| compound | symmetry | system | functional | calculated lowest direct band-gap energy E_dir [eV] | experiment |
|---|---|---|---|---|---|
| CuSbPCl | #156 | - | PBEsol+D3 | 0.775 | - |
| ferroelectric LiTaO3 | R3c | - | GGA-PBE | 3.729 | smallest direct gap 4.9 eV (298 K) |
| Sn4SeS7 | #156 | 2D slab, 2 layers | PBE+D3 | 1.323 | - |
| (001)-oriented Na3PSe4 surface | #114 | 11.2 Å film | PBE0@PBE | 3.215 | - |
| (11-20)-oriented wurtzite CdSe surface | #186 | 4.3 Å film | PBE0@PBE | 3.688 | bulk CdSe (α, P63mc): band gap 1.74 eV (298 K) |
| hafnium zirconium sulfide HfZrS4 | #12 | 2D slab, 1 layer | optB86b-vdW | 1.112 | - |
| 1T-SnSSe | - | - | r2SCAN+rVV10 | 1.764 | - |
| GeO | #129 | 2D slab, 5 layers | rev-vdW-DF2 | 1.361 | - |
| Sb2Se2Te | #160 | 2D slab, 3 layers | GLLB-SC | 0.225 | - |
| (11-20)-oriented SiGe surface | #164 | 7.9 Å film, hydrogen-capped | HSE | 2.415 | - |
| aluminum gallium arsenide AlGaAs2 | #8 | - | GLLB-SC | 2.027 | - |
| GeBi2Te4 | #166 | 2D slab, 2 layers | r2SCAN+rVV10 | 0.831 | bulk GeBi2Te4 (R-3m): band gap 0.18 eV |
| ZnTe | F-43m | (110) surface, 12.7 Å film | HSE06@PBE | 2.731 | bulk ZnTe (cubic, F-43m): band gap 2.25 eV (300 K) |
| KBiS2 | R-3m | (11-20) surface, 8.3 Å film | PBEsol+D3(BJ) | 1.999 | bulk KBiS2 (alloy, Fm-3m): band gap 1.23 eV (diffuse reflectance) |
| (010)-oriented Ge2BiSbTe5 surface | #8 | 6.2 Å film | GGA-PBE | 0.874 | - |
| CsKBr2 | P-3m1 | (11-20) surface, 7.1 Å film | GGA-PBEsol | 3.905 | - |